First-principles data

CoGa4 (10-10) surface (space group #166), treated as non-magnetic
functional: r2SCAN
remark: perhaps lowered by a distortion
γ_surf: 0.99 J/m^2

Cu16In8Al8GeS31 (space group P1)
functional: r2SCANh
calculated energy gap: 0.77 eV

Hf2RuTl2 (space group I4/mmm)
functional: r2SCAN
magnetization M: 0.00 μ_B/atom

B2CNp (space group #166)
functional: r2SCAN
largest site-resolved magnetic moment: 3.07 μB
net magnetization: 0.00 T
abs(P(EF)): 0.00 %
lowest energy among non-FM spin configurations, referenced to FM: -44 meV per magnetic atom
expt.: ordered moment = 1.05 μB (for Np, 4 K, 237Np Mössbauer spectroscopy)